orthorhombic Mg₃PoSe₂ (space group Cmc2₁) by r2SCAN+rVV10 → calculated lowest direct bandgap 1.99 eV
tetragonal NbF₄ (niobium tetrafluoride) (space group I4/mmm) by r2SCAN+rVV10 → V/N 13.1 A^3/atom
monoclinic Pb₃Ga₁₀GeO₂₀ (space group C2/m) by DFT-r2SCAN → net magnetization 0.00 μB/atom
orthorhombic MnNbAsO₂ (space group Ama2) by DFT-r2SCAN → net magnetization 0.00 μB/atom
cubic barium osmium hydride Ba₂OsH₆ (space group Fm3̄m) by DFT-HSE06 → calculated energy band gap 3.12 eV
cubic intermetallic ZrAuAl (space group F4̄3m) by HISS → calculated HISS band gap 1.06 eV, calculated Eg^dir − Eg (HISS) 0.00 eV
tetragonal K₂TcI₆ (potassium hexaiodotechnetate(IV)) (space group I4/m) by r2SCAN+rVV10 → V/N 38.1 A^3/atom [experimental value: K2TcI6 (P21/c): volume = 38.60 Å³/atom (diffraction)]
orthorhombic barium magnesium phosphide BaMg₂P₂ (space group Pnma) by DFT-HSE06 → calculated lowest direct bandgap 1.86 eV
monoclinic Rb₃(OH)₃·2H₂O (space group Pm) by DFT-PBEsol → enthalpy of formation -1.25 eV atom⁻¹
hexagonal potassium zinc arsenide KZnAs (space group P6₃/mmc) by optB86b-vdW → crystal density 3.81 g/cm³, energy above the convex hull of competing phases -96 meV atom⁻¹
Mo2GaC MAX phase (space group P63/mmc), compare: mixture by DFT-PBE → V_atom (PBE) 13.43 A^3/atom, PBE formation energy -0.130 eV atom⁻¹
monoclinic FeVO₃F (space group Cc) by r2SCAN+U → ferromagnetic stabilization energy relative to the lowest competing magnetic order -103 meV per magnetic atom
tetragonal titanium gallium antimonide Ti₅GaSb₂ (space group I4/mcm) by DFT-r2SCAN → V/N 17.6 A^3/atom
monoclinic LaReO₂N₂ (space group C2/c) by DFT-HSE06 → calculated lowest direct bandgap 3.02 eV, calculated Eg (with SOC) 2.83 eV, crystal density 7.37 g/cm³, energy above the convex hull of competing phases 178 meV atom⁻¹
monoclinic bismuth rhodium bromide BiRhBr (space group P2₁/c) by r2SCAN+rVV10 → enthalpy of formation -0.19 eV atom⁻¹
tetragonal Al₄CO₄ (aluminum tetraoxycarbide) (space group I4̄) by DFT-r2SCAN → V/N 11.7 A^3/atom [experimental value: Al4CO4 (Cmc21): volume = 12.46 Å³/atom (diffraction)]
β-lithium phosphate (space group Pmn2₁) by DFT-HSE06 → calculated lowest direct bandgap 8.10 eV, crystal density 2.50 g/cm³, energy above the convex hull of competing phases -145 meV atom⁻¹ [experimental value: density = 2.46 g/cm³ (lithiophosphate, measured specific gravity); Li3PO4 (Pnma): optical gap = 8.16 eV (single crystal, 293 K, optical absorption edge at K = 100 cm-1)]
rhombohedral cesium sodium aluminum fluoride Cs₂NaAl₃F₁₂ (space group R3̄m) by DFT-r2SCAN → crystal density 3.82 g/cm³, energy above the convex hull of competing phases -28 meV atom⁻¹, atomization energy per atom 4.99 eV atom⁻¹
hexagonal intermetallic KCo₂In₉ (space group P6/mmm) by DFT-r2SCAN → crystal density 7.04 g/cm³, energy above the convex hull of competing phases 1 meV atom⁻¹, atomization energy per atom 2.77 eV atom⁻¹, DOS at the Fermi level 0.23 per eV per atom
tetragonal CuMoO₄ (copper molybdate) (space group P4/n) by the learned potential PET-MAD, at its own relaxed structure and not DFT's → volume after relaxation with a machine learning potential 15.75 A^3/atom, E_f (MLIP energies, MLIP-relaxed geometries) -1.524 eV atom⁻¹, ML-potential decomposition energy (negative if stable, all structures relaxed with the same potential) 87 meV atom⁻¹ [experimental value: CuMoO4 (P-1): volume = 12.68 Å³/atom (diffraction), formation enthalpy = -225 kcal/mol, or -1.63 eV/atom (298 K)]
cubic rubidium lithium indium iodide Rb₂LiInI₆ (space group Fm3̄m) by r2SCAN+rVV10 → V/N 39.8 A^3/atom
triclinic beryllium nickel fluoride BeNiF₅ (space group P1) by r2SCAN+U → V/N 11.0 A^3/atom
BaCo2O4 (space group C2) by r2SCAN+U → crystal density 4.84 g/cm³
orthorhombic Rb₂TeSe₄ (space group Cmcm) by G0W0 with spin-orbit coupling → calculated energy band gap 1.80 eV